Q: What does PET-OMat-S (machine-learned potential) give for monoclinic In1 N8 Sc1 Y6 (No. 12) (remark: without LO-TO splitting)?
A: The highest-frequency Γ mode without LO–TO splitting is 557 1/cm.

Q: What does PET-OMat-S (machine-learned potential) give for hexagonal Au1 Li1 (No. 194) (remark: without LO-TO splitting)?
A: The highest-frequency Γ mode without LO–TO splitting is 321 1/cm.

Task: estimate the MACE-MPA-0 (machine-learned potential) result for a 2D sheet of Bi1 Sb1 Se3 (remark: without LO-TO splitting).
Answer: highest-frequency Γ mode without LO–TO splitting 215 1/cm

Q: What does r²SCAN give for hexagonal Hf1 N1 (No. 194) (remark: without LO-TO splitting)?
A: The highest-frequency Γ mode without LO–TO splitting is 654 1/cm.

Q: What does MACE-MPA-0 (machine-learned potential) give for monoclinic Al5 As2 P1 Sb2 (No. 8) (remark: without LO-TO splitting)?
A: The highest-frequency Γ mode without LO–TO splitting is 388 1/cm.

Q: What does MACE-MPA-0 (machine-learned potential) give for cubic Ca1 O6 Sr1 Zr2 (No. 225) (remark: without LO-TO splitting)?
A: The highest-frequency Γ mode without LO–TO splitting is 829 1/cm.

As measured, Cu1 S2 Sb1 (chalcostibite, Pnma) has a highest zone-centre phonon of 335 cm⁻¹ (film, Raman).
Q: What does PET-OMat-S (machine-learned potential) give for rhombohedral Cu1 S2 Sb1 (No. 166) (remark: without LO-TO splitting)?
A: The highest-frequency Γ mode without LO–TO splitting is 245 1/cm.

Task: estimate the PET-OMat-S (machine-learned potential) result for tetragonal Ge2 La1 Ni2 (No. 139) (+1% strain along the [001] axis, no transverse cell relaxation) (remark: without LO-TO splitting).
Answer: highest-frequency Γ mode without LO–TO splitting 230 1/cm

Task: estimate the MACE-MPA-0 (machine-learned potential) result for cubic Ge4 Si3 Sn1 (No. 215) (-1% (001) biaxial strain) (remark: without LO-TO splitting).
Answer: highest-frequency Γ mode without LO–TO splitting 308 1/cm

Q: What does r²SCAN give for a 2D sheet of As1 Br1 W1 (biaxial in-plane strain ε = +0.5%) (remark: without LO-TO splitting)?
A: The highest-frequency Γ mode without LO–TO splitting is 278 1/cm.

Q: What does rigid-ion Morse (force field) give for Ba3ZrSn2O9 (P4/mmm) (remark: without LO-TO splitting)?
A: The highest-frequency Γ mode without LO–TO splitting is 863 1/cm.

Experimentally, unstrained GaP (zinc blende, F-43m) has a highest zone-centre phonon of 367 cm⁻¹ (Raman spectroscopy).
Q: What does PET-MAD-S 1.6 (machine-learned potential) give for wurtzite GaP (P63mc) (+4.5% biaxial strain in the (11-20) plane, other dimensions held) (remark: without LO-TO splitting)?
A: The highest-frequency Γ mode without LO–TO splitting is 329 1/cm.

Task: estimate the r²SCAN result for Ti (P6/mmm) (remark: without LO-TO splitting).
Answer: highest-frequency Γ mode without LO–TO splitting 235 1/cm

Q: What does GGA-PBEsol give for rhombohedral Si3 Sn1 (No. 160) (same cell size and shape as GeSi3) (remark: without LO-TO splitting)?
A: The highest-frequency Γ mode without LO–TO splitting is 530 1/cm.

Q: What does PET-MAD-S 1.6+D3(BJ) (machine-learned potential) give for rhombohedral Al1 H3 (No. 167) (remark: without LO-TO splitting)?
A: The highest-frequency Γ mode without LO–TO splitting is 2090 1/cm.

Task: estimate the MACE-MPA-0 (machine-learned potential) result for monoclinic O1 P1 Ta1 (No. 14) (remark: without LO-TO splitting).
Answer: highest-frequency Γ mode without LO–TO splitting 420 1/cm

Task: estimate the GGA-PBE result for tetragonal Cl3 Cs2 I3 Sr2 (No. 115) (remark: without LO-TO splitting).
Answer: highest-frequency Γ mode without LO–TO splitting 243 1/cm

In experiments on Si0.75Ge0.25 (diamond-type random alloy, Fd-3m), the highest zone-centre phonon is 502 cm⁻¹ (film, 300 K, Raman scattering).
Q: What does GGA-PBEsol give for rhombohedral Ge1 Si3 (No. 160) (+1.5% (0001) biaxial strain, out-of-plane dimension fixed) (remark: without LO-TO splitting)?
A: The highest-frequency Γ mode without LO–TO splitting is 473 1/cm.

Q: What does GGA-PBE give for cubic Cd1 In1 Sn2 (No. 225) (remark: without LO-TO splitting)?
A: The highest-frequency Γ mode without LO–TO splitting is 81 1/cm.

Task: estimate the GGA-PBEsol result for orthorhombic Al1 As1 In1 P1 (No. 25) (+1% strain along the [001] axis, no transverse cell relaxation) (remark: without LO-TO splitting).
Answer: highest-frequency Γ mode without LO–TO splitting 392 1/cm

Q: What does SevenNet-l3i5 (machine-learned potential) give for Na3CaYSe4 (P-43m) (remark: without LO-TO splitting)?
A: The highest-frequency Γ mode without LO–TO splitting is 241 1/cm.

Q: What does rigid-ion Morse (force field) give for monoclinic O3 Si1 Zn1 (No. 12) (+2% [010] uniaxial strain) (remark: doubtful: it relaxed to a cell whose proportions differ from the given one's by over 8%; without LO-TO splitting)?
A: The highest-frequency Γ mode without LO–TO splitting is 953 1/cm.

Task: estimate the GGA-PBEsol result for tetragonal Al1 Co1 Ru1 Ta1 (No. 99) (+1.5% (001) biaxial strain) (remark: without LO-TO splitting).
Answer: highest-frequency Γ mode without LO–TO splitting 376 1/cm

Task: estimate the MACE-MPA-0+D3(BJ) (machine-learned potential) result for Rb3Cl2I (P-6m2) (remark: without LO-TO splitting).
Answer: highest-frequency Γ mode without LO–TO splitting 172 1/cm

Task: estimate the GGA-PBE result for trigonal Al2 As1 P1 (No. 156) (remark: without LO-TO splitting).
Answer: highest-frequency Γ mode without LO–TO splitting 405 1/cm

Q: What does r²SCAN give for monoclinic S4 Ti1 Zr1 (No. 13) (remark: without LO-TO splitting)?
A: The highest-frequency Γ mode without LO–TO splitting is 408 1/cm.

Q: What does PET-OMat-S+D3(BJ) (machine-learned potential) give for tetragonal PbO (remark: without LO-TO splitting)?
A: The highest-frequency Γ mode without LO–TO splitting is 399 1/cm.

Q: What does MACE-MPA-0 (machine-learned potential) give for trigonal Al1 N1 O4 (No. 154) (remark: without LO-TO splitting)?
A: The highest-frequency Γ mode without LO–TO splitting is 968 1/cm.

Q: What does GGA-PBEsol give for trigonal S1 Se1 Zn2 (No. 156) (remark: without LO-TO splitting)?
A: The highest-frequency Γ mode without LO–TO splitting is 302 1/cm.

Q: What does PET-OMat-S (machine-learned potential) give for TaAl (P-6m2) (remark: without LO-TO splitting)?
A: The highest-frequency Γ mode without LO–TO splitting is 357 1/cm.

Task: estimate the GGA-PBEsol result for cubic Ag3 Zn1 (No. 221) (remark: without LO-TO splitting).
Answer: highest-frequency Γ mode without LO–TO splitting 179 1/cm

Task: estimate the GGA-PBEsol result for tetragonal Al2 In1 N4 Sc1 (No. 119) (remark: without LO-TO splitting).
Answer: highest-frequency Γ mode without LO–TO splitting 642 1/cm